First-principles data

We ran r²SCAN on SrCuO2 in Cmcm and found that its lattice constant a is 3.391 Å, its lattice constant b is 11.30 Å, its c-axis length is 5.629 Å, its ρ_calc is 5.640 g/cm3, its average nearest-neighbor distance is 2.102 Å and its shortest bond length from O to its first coordination sphere is 1.933 Å. Experiment gives it a = 3.577, b = 16.342, c = 3.918 Å (orthorhombic zigzag-chain, single crystal, Cmcm setting, on the paper's own axes) and a density of 5.32 g/cm³ (single crystal, X-ray density). We ran PBEsol on TaMnIr₂ in Pmmm (pressure: 8 GPa) (remark: not the ground state) and found that its lattice constant a is 3.736 Å, its lattice constant b is 3.836 Å, its c-axis length is 3.846 Å, its ρ_calc is 18.68 g/cm3, its average nearest-neighbor distance is 2.677 Å and its shortest bond length from Mn to its first coordination sphere is 2.677 Å. We ran PBEsol on Cr₂GaN in R3m (without spin polarization) and found that its lattice constant a is 2.827 Å, its c-axis length is 18.60 Å, its ρ_calc is 7.265 g/cm3 and its average nearest-neighbor distance is 2.102 Å. As measured, Cr2GaN (P63/mmc) has a density of 6.82 g/cm³ (theoretical density from lattice parameters). We ran r²SCAN+D3(BJ) on Ti₃S₄Te₂ in P-3m1 ((0001) in-plane biaxial strain of -0.75%) and found that its lattice constant a is 3.484 Å, its c-axis length is 18.33 Å, its ρ_calc is 4.543 g/cm3, its average nearest-neighbor distance is 2.487 Å, its shortest bond length from Ti to its first coordination sphere is 2.380 Å and its longest Ti bond length in the first coordination shell is 2.440 Å. When In6N3PAs2 in P3m1 (P3m1 order with 0% unlike pairs) is calculated with r²SCAN, the lattice constant a is 3.901 Å, the c-axis length is 19.16 Å, the ρ_calc is 5.996 g/cm3 and the average nearest-neighbor distance is 2.323 Å. When BaCaBiBr in R-3m (-1.5% uniaxial strain parallel to [1-100]) is calculated with r²SCAN, the lattice constant a is 5.253 Å, the c-axis length is 39.43 Å, the ρ_calc is 4.879 g/cm3, the average nearest-neighbor distance is 3.226 Å, the shortest bond length from Bi to its first coordination sphere is 3.186 Å and the longest Bi bond length in the first coordination shell is 3.749 Å. When Cd₄ZnHgSe₅Te in Cm (-1.5% uniaxial strain parallel to [001]) is calculated with HSE06, the lattice constant a is 16.19 Å, the lattice constant b is 4.358 Å, the c-axis length is 10.20 Å, the ρ_calc is 5.923 g/cm3, the average nearest-neighbor distance is 2.615 Å and the shortest bond length from Hg to its first coordination sphere is 2.660 Å. We ran r²SCAN on TiAlB₄ in P6/mmm and found that its lattice constant a is 3.002 Å, its c-axis length is 13.06 Å, its ρ_calc is 3.848 g/cm3, its average nearest-neighbor distance is 1.939 Å, its shortest bond length from B to its first coordination sphere is 1.733 Å and its longest B bond length in the first coordination shell is 1.733 Å. When Fe₂Co₃Ga in P-3m1 ((0001) in-plane biaxial strain of +3%) is calculated with PBEsol, the lattice constant a is 4.092 Å, the c-axis length is 9.614 Å, the ρ_calc is 8.533 g/cm3, the average nearest-neighbor distance is 2.384 Å, the shortest bond length from Co to its first coordination sphere is 2.364 Å and the longest Co bond length in the first coordination shell is 2.856 Å. When MgZn7Te8 in I-42m is calculated with r²SCAN, the lattice constant a is 6.158 Å, the c-axis length is 24.62 Å, the ρ_calc is 5.345 g/cm3 and the average nearest-neighbor distance is 2.659 Å. When S in C2/m (pressure: 2 GPa) is calculated with r²SCAN+D3(BJ), the lattice constant a is 10.22 Å, the lattice constant b is 7.190 Å, the c-axis length is 5.095 Å, the ρ_calc is 2.490 g/cm3, the average nearest-neighbor distance is 1.870 Å and the shortest bond length from S to its first coordination sphere is 1.868 Å. When S (rhombic α, Fddd) at ambient pressure is measured, the density is 2.07 g/cm³ (293 K). When Nb₅Ni in Cmmm (-2% uniaxial strain parallel to [001]) is calculated with r²SCAN, the lattice constant a is 4.598 Å, the lattice constant b is 13.42 Å, the c-axis length is 3.233 Å, the ρ_calc is 8.712 g/cm3, the average nearest-neighbor distance is 2.717 Å and the shortest bond length from Nb to its first coordination sphere is 2.713 Å.